Computed values

| Crystal | Symmetry | System | Theory | Calculated electronic band gap [eV] | expt. |
|---|---|---|---|---|---|
| GaMnNb | No. 107 | lattice fixed to that of VMnGa | PBEsol | 0.00 | - |
| C2N2S2 | P212121 | on the lattice of C2N2Se2 | HSE06+D3(BJ) | 3.85 | - |
| Ca2P2O7 | C2/m | - | r²SCAN+D3(BJ)-ATM | 5.99 | Ca2P2O7 (phase not stated): optical gap = 8.3 eV |
| AgCo | No. 129 | lattice fixed to that of CoPt | HISS | 0.00 | - |
| CS14 | No. 166 | at 1 GPa | HSE06+D3 | 3.53 | - |
| ZrGeO4 | C2/m | - | evGW0@r²SCAN | 6.22 | - |
| B20 ruthenium monosilicide | - | +1.6% axial strain in the [110] direction | HSE06 | 0.69 | unstrained RuSi (P213): band gap = 0.26 eV (electrical transport) |
| Hg2MgTe4Zn | No. 160 | R3m configuration, 30% heteroatomic pairs | PBEsol+D3 | 0.20 | - |
| cesium hexafluoroplatinate(IV) | No. 225 | lattice fixed to that of Cs2NiF6 | HSE06 | 4.87 | - |
| Rh8Cu | I4/mmm | at 8 GPa | LDA | 0.00 | - |
| HfSe2SnTe2 | No. 12 | - | rev-vdW-DF2 | 0.00 | - |
| LiAlTe2 | I-42d | - | GW (G0W0 from PBE) | 3.23 | - |
| Zr4Se3Te5 | - | sheet | LDA | 0.00 | - |
| BiInS3 | R3m | on the lattice of BiInSe3 | HISS+SOC | 1.57 | BiInS3 (Pnma): band gap = 1.3 eV (film, 500 nm, optical absorption) |
| AgAu3In3Sb2 | No. 119 | - | HSE06 | 0.00 | - |
| gallium niobate | No. 30 | - | HSE06 | 4.71 | - |